Simulation summary

## stannite Ag₂ZnSnTe₄
r²SCAN+rVV10 results
volume: 32 Å³/atom

## Ag₂RaGeTe₄ [#23]
r2SCAN results
volume: 34 Å³/atom

## EuNiIn₂ [#63]
r2SCAN results
volume: 22 Å³/atom
measured: volume 22.41 Å³/atom (diffraction)

## C15 SrAl₂
PBE results
volume: 24 Å³/atom

## RhIrCu₂Zn₄ [#123]
r2SCAN results
volume: 13 Å³/atom

## Ca2CrSnO6 [P21/c]
PBE results
volume: 12 Å³/atom

## triclinic BiNiO₃
r²SCAN+U results
volume: 12 Å³/atom

## K₈Pb [#148]
r2SCAN results
volume: 65 Å³/atom

## LaPt₂B [#180]
r2SCAN results
volume: 18 Å³/atom
measured: volume 17.38 Å³/atom (diffraction)

## CsVBr4 [P4/mbm]
r²SCAN+U+rVV10 results
volume: 33 Å³/atom

## MgZrF6 [Imm2]
r2SCAN results
volume: 17 Å³/atom

## LaMoSbO₆ [#113]
r²SCAN+rVV10 results
volume: 15 Å³/atom

## Li₂Cr₃OsO₈ [#166]
r2SCAN results
volume: 10 Å³/atom

## B2 LaIn
PBE results
volume: 31 Å³/atom

## SrCaF₄ [#123]
r2SCAN results
volume: 15 Å³/atom

## RbNaTa2O6 [R3m]
r2SCAN results
volume: 13 Å³/atom